Calculated properties

YCuSe<sub>2</sub> (yttrium copper selenide) (#10), neutral Se vacancy defect (VSe) by r2SCAN → change of the net moment by a vacancy 0.00 μB
CsKS<sub>3</sub> (cesium potassium sulfide) (#36), H at an interstitial site (H<sub>i</sub>) by r²SCAN+rVV10, against HSE06's band edges → defect's donor level, below the conduction-band bottom 2.05 eV, interstitial hydrogen's acceptor level above the valence-band top 1.51 eV, defect's deepest level, from the nearer band edge 0.99 eV
trirutile MgSb<sub>2</sub>O<sub>6</sub> by r²SCAN+rVV10 → density 6.03 g/cm³, energy above competing phases -138 meV/atom, cohesive energy 4.75 eV/atom [measured: density = 5.7 g/cm³ (bystromite)]
BN: monolayer hexagonal BN with 2 C and 2 O added, structure 7c6a8a by our DFT code (PBEsol) → energy from the start -1.67 eV
NdGaSi (neodymium gallium silicide) (#109) by r2SCAN (remark: 4f moments left out) → net moment 0.00 μB per atom [measured: NdGaSi (tetragonal alpha-ThSi2 type, Ga/Si disordered, I41/amd): saturation moment per atom = 0.9667 μB (single crystal, 2 K, VSM magnetisation)]
GaSb, doped with 10^20.21 cm⁻³ Zn, grown at 700 °C with anion share 0.6 by VASP (PBEsol) → log10 of the holes per cm³ 20.21, acceptor level 0.0105 eV, log10 of the compensating charge per cm³ 15.8, supersaturation -0.382 eV
Si: the Si(001) surface with 2 As and 4 H added, structure a1af98 by our DFT code (PBEsol) → energy from the start -2.42 eV
SrAs<sub>4</sub> (strontium arsenide) (#92) by r2SCAN → volume 30.1 Å³ per atom
PbBiReO<sub>7</sub> (lead bismuth rhenium oxide) (#148) by HSE06 → calculated band gap 2.49 eV
Sc<sub>3</sub>ZnO (scandium zinc oxide) (#221) by r2SCAN → volume 16.4 Å³ per atom
Tl<sub>2</sub>SnO<sub>3</sub> (thallium tin oxide) (#12) by r2SCAN → electronic permittivity by r2SCAN 6.41
rhombohedral double perovskite La<sub>2</sub>NiMnO<sub>6</sub> by r²SCAN+U → density 6.95 g/cm³, energy above competing phases -48 meV/atom
10^17.5 cm⁻³ Cd-doped GaAs from growth at 675 °C and anion share 0.4 by HSE (33% exact exchange) with charged-cell correction → acceptor level 0.0342 eV
cubic CdF<sub>2</sub> by r2SCAN → energy of formation -2.50 eV per atom [measured: formation enthalpy = -700.4 kJ/mol (298 K, fluorine bomb calorimetry)]
intermetallic Ir<sub>2</sub>ZnAl (210) surface (#225) by r2SCAN → surface energy 2.60 J/m²
intermetallic Y<sub>3</sub>NiGa (#12) by r2SCAN → calculated band gap 0.00 eV
Sr-åkermanite (Sr2MgSi2O7) (P-421m) by an estimate of Ce³⁺'s light (PBEsol ΔSCF and a learned potential's force constants) → estimated Stokes shift of Ce³⁺ 0.20 eV, estimated width of each of Ce³⁺'s two emission bands at 300 K 181 meV
LiBaPd (P63/mmc) by r2SCAN → density 5.16 g/cm³, energy above competing phases 47 meV/atom, cohesive energy 2.93 eV/atom, states at Fermi level 0.69 per eV per atom
In2O3: In2O3 with 2 Ga, 1 O and 1 Si added, and 3 In removed, in charge state −1, structure 9814b6 by our DFT code (PBEsol) → energy from the start -0.35 eV
intermetallic RhIr<sub>3</sub>Al<sub>4</sub> (#139) by r2SCAN → energy of formation -1.07 eV per atom
HF + O=C(O)C(F)(F)C(F)(F)F (265 °C, 3000 Pa) by B3LYP-D3(BJ) (remark: the pressure is the additive's, beside 1,000 Pa of HF) → helper's saddle energy on nitride -0.48 eV, helper's saddle energy on oxide 0.25 eV
YWO<sub>4</sub>Br (#12) by r2SCAN → electronic permittivity by r2SCAN 3.58
KLa2PTe2 (P-3m1) by r²SCAN+rVV10 → energy of formation -1.73 eV per atom
BiGaO3 (R-3) by r²SCAN+rVV10 → energy of formation -1.68 eV per atom